First-principles data

According to DFT (r2SCAN), monoclinic HfNbSi2O8 [P2] has a volume of 10.8 Å³/atom.

According to rev-vdW-DF2, monoclinic WCrO6 [P2_1/m] (biaxial ε∥ = +3%, (001) plane) has a lattice constant a of 4.013 Å, a lattice constant b of 3.729 Å, a lattice constant c of 13.30 Å, a density of 5.539 g/cm³, a mean distance to the nearest neighbour of 1.735 Å and a shortest distance from O to its first shell of neighbours of 1.586 Å.

According to DFT (PBEsol), tetragonal ordered Hf0.5Zr0.25Ti0.25Se2 [P-42m] has a volume of 22.5 Å³/atom.

At the DFT (PBE) level, tetragonal W2AuAl5 [P4/mmm] (biaxial ε∥ = +1.5%, (001) plane) shows a lattice constant a of 3.953 Å, a lattice constant c of 8.219 Å, a density of 9.044 g/cm³, a mean distance to the nearest neighbour of 2.795 Å, a shortest distance from Au to its first shell of neighbours of 2.795 Å and a longest distance from Au to its first shell of neighbours of 2.822 Å.

According to MACE-MPA-0 (machine-learned potential), monoclinic Sc2GaAlS5O [Cm] has a lowest optical phonon at the zone centre (negative if imaginary) of -136.0 cm⁻¹.

According to MACE-MPA-0 (machine-learned potential), PdTe2 [P-3m1] (at 1.5 GPa) has a volume of 24.6 Å³/atom. In the lab, PdTe2 (P-3m1) at ambient pressure shows a volume of 23.90 Å³/atom (113 K, diffraction).

At the rev-vdW-DF2 level, rhombohedral GeScGaTe4 [R3m] shows a density of 5.867 g/cm³, a mean distance to the nearest neighbour of 2.825 Å, a lattice constant a of 4.075 Å, a lattice constant c of 41.19 Å and a mean distance from the Ga site to its 6 nearest neighbours of 2.963 Å.

At the DFT (PBEsol) level, NaLiAsPN4 [I-4] (+1.5% uniaxial strain along [001]) shows an energy relative to the unstrained cell of 0.522 meV/atom and a uniaxial stress, positive in tension of 1.134 GPa.